Computed values

Q: What does GGA-PBEsol give for a Mg3Au(0001) slab [P6_3/mmc] (4.3 Å film) (remark: doubtful: it includes the strain energy of another functional's geometry)?
A: The surface energy γ is 0.91 J m-2.

Task: estimate the GGA-PBEsol result for Cu substituting for Ni in half-Heusler ZrNiSn [F-43m] (25% Cu) (remark: doubtful).
Answer: net μ_spin per cell 0.277 Bohr magnetons and max. atomic spin moment m_s 0.025 Bohr magnetons

Task: estimate the LDA result for Sn2SeTe [P2_1/m].
Answer: calculated band gap 0.45 eV

Task: estimate the GGA-PBEsol result for YScAlN3 [P3m1].
Answer: bulk modulus B 203 GPa

Q: What does GGA-PBEsol give for a β-ZrSi(1 1 0) slab [Cmcm] (3.5 Å film)?
A: The electronic DOS in a window of about ±0.2 eV centered on the Fermi energy is 0.974 states/eV per atom.

Task: estimate the LDA result for Ti4Co7Ge6 [Im-3m].
Answer: lattice parameter a 7.487 Å

Q: What does PBE+U give for ZrTi3S2O6 [C2/m]?
A: The V/N is 13.4 Å^3/atom.

Task: estimate the PBE+D3(BJ) result for an In_P^{0} center (site 1 of 5) in In4GaP5 [Cm] (30-atom cell) (remark: doubtful).
Answer: net μ_spin per cell 0.107 Bohr magnetons and max. atomic spin moment m_s 0.023 Bohr magnetons

Q: What does GGA-PBEsol give for GeSi3C3Sn [P3m1] (under -1.5% of biaxial strain in the (0001) plane (on the ordered crystal's own axes)) (remark: doubtful)?
A: The electronic DOS in a window of about ±0.4 eV centered on the Fermi energy is 0.186 states/eV per atom.

Measurements on Ti (P63/mmc) find a mean surface energy of 1.7 J/m².
Q: What does MEAM (force field) give for a Ti(0 0 1) slab [Fm-3m] (10.3 Å film)?
A: The surface energy γ is 2.48 J m-2.

Task: estimate the r²SCAN+rVV10 result for a sheet of ScBiSb2Se2Te4.
Answer: E_vac − E_CBM 4.35 eV

Task: estimate the GGA-PBEsol result for an InGaN2(11-20) slab [P3m1] (8.3 Å film).
Answer: E_vac − E_CBM 4.58 eV

Q: What does r²SCAN+D4 give for a CaN2(1 0 0) slab [I4/mmm] (8.9 Å film) (remark: doubtful: it includes the strain energy of another functional's geometry)?
A: The surface energy γ is 0.84 J m-2.

Q: What does PBE0@PBE give for a 2D sheet of Bi3SbS2Te4 [Cm] (2 layers) (remark: doubtful)?
A: The E_vac − E_CBM is 3.95 eV.

Q: What does MEAM (force field) give for a FeCo6(11-20) slab [R-3m] (4.9 Å film)?
A: The surface energy γ is 2.13 J m-2.

Task: estimate the GGA-PBEsol result for HfZr2In3C6 [Pm].
Answer: average nearest-neighbor distance around Zr (CN = 6) 2.322 Å and average nearest-neighbor distance around Hf (CN = 6) 2.316 Å

Task: estimate the GGA-PBE result for a MnFeNi2(1 0 0) slab [I-4m2] (7.1 Å film).
Answer: average nearest-neighbour interatomic distance 2.458 Å, film thickness measured between the outermost atomic centers 5.578 Å and minimum distance between any two atoms 2.418 Å

Q: What does Stillinger-Weber (force field) give for a Zn3SeTe2(11-20) slab [P3m1] (8.4 Å film)?
A: The surface energy γ is 0.75 J m-2.

Task: estimate the LAK result for Al3Pb [Pm-3m].
Answer: V/N 21.3 Å^3/atom

Task: estimate the GGA-PBE result for a Cd_Hg center in BaHg [Pm-3m] (1 in 16).
Answer: lattice parameter a 4.212 Å, average distance from the dopant site to its 8 nearest neighbors 3.672 Å and relative change in volume per atom 0.182 %

Task: estimate the GGA-PBE result for the (10-10) surface of delafossite CuRhO2 [R-3m] (3.5 Å film) (remark: doubtful: it includes the strain energy of another functional's geometry).
Answer: surface energy γ 0.96 J m-2

In the lab, ZrGa3 (I4/mmm) shows a volume of 17.21 Å³/atom (diffraction).
Task: estimate the GGA-PBE result for ZrGa3 [I4/mmm].
Answer: V/N 17.8 Å^3/atom

Q: What does PBE+D3(BJ) give for a Cl_i^{0} center in beta-TiCl3 (24-atom cell)?
A: The maximum displacement of a host atom from its unrelaxed position is 1.897 Å.

Task: estimate the GGA-PBE result for a B_Si center in 3C-SiC [F-43m] (1 in 16).
Answer: ΔE_sub 2.29 eV